Simulation summary

Formula & Space group & System & Theory & Remark & V/N [Å^3/atom] & expt. \\
\hline
ScInF₆ & Fm3̄m & - & GGA-PBEsol & - & 17.0 & - \\
hcp Cd & P6₃/mmc & - & GGA-PBEsol & - & 21.0 & volume = 21.59 Å³/atom (diffraction) \\
TiNb₂AlC₂ & P6₃/mmc & - & GGA-PBEsol & - & 12.8 & - \\
BaPb₃O₄ & I4mm & - & GGA-PBEsol & - & 20.4 & - \\
Ta7Pt & I4/mmm & - & MS1 & - & 17.1 & - \\
CsKBe₂Br₆ & Cm & - & DFT-LDA & doubtful: it relaxed to a cell whose proportions differ from the given one's by over 8% & 27.7 & - \\
cubic ThO₂ & - & uniaxially strained by -1.5% along [111] & MS0 & - & 14.4 & unstrained ThO2 (Fm-3m): volume = 14.57 Å³/atom (diffraction) \\
NaRhSSe & R3m & - & PET-OMAD-S (machine-learned potential) & - & 18.8 & - \\